Computed values

tetragonal RhZnSi2 (P4/nmm, tetragonal), [010] axis strained uniaxially by +3% | r²SCAN | lattice constant c: 9.126 Å | density: 6.372 g/cm³ | mean distance to the nearest neighbour: 2.439 Å | shortest distance from Rh to its first shell of neighbours: 2.385 Å | longest distance from Rh to its first shell of neighbours: 2.715 Å | mean transverse strain: -1.094 %
Al8PAs5Sb2 (R3m), +0.5% biaxial strain in the (11-20) plane | HSE | lattice constant c: 80.55 Å | density: 3.702 g/cm³ | mean distance to the nearest neighbour: 2.473 Å | shortest distance from As to its first shell of neighbours: 2.464 Å | longest distance from As to its first shell of neighbours: 2.494 Å | strain normal to the (11-20) plane: -0.283 %
3R-Nb2CS2, [11-20] axis strained uniaxially by +1.6% | r2SCAN+D3(BJ) | lattice constant c: 25.33 Å | density: 5.472 g/cm³ | mean distance to the nearest neighbour: 2.330 Å | shortest distance from Nb to its first shell of neighbours: 2.226 Å | longest distance from Nb to its first shell of neighbours: 2.489 Å | mean transverse strain: -0.408 %; vs experimental value: unstrained Nb2CS2 (R-3m): a = 3.274, c = 25.465 Å (diffraction)
tetragonal Al5Cu3Ru (I-4m2, tetragonal), [100] axis strained uniaxially by +1.2% | r²SCAN | lattice constant c: 17.57 Å | density: 5.078 g/cm³ | mean distance to the nearest neighbour: 2.427 Å | shortest distance from Al to its first shell of neighbours: 2.403 Å | longest distance from Al to its first shell of neighbours: 3.031 Å | mean transverse strain: -0.363 %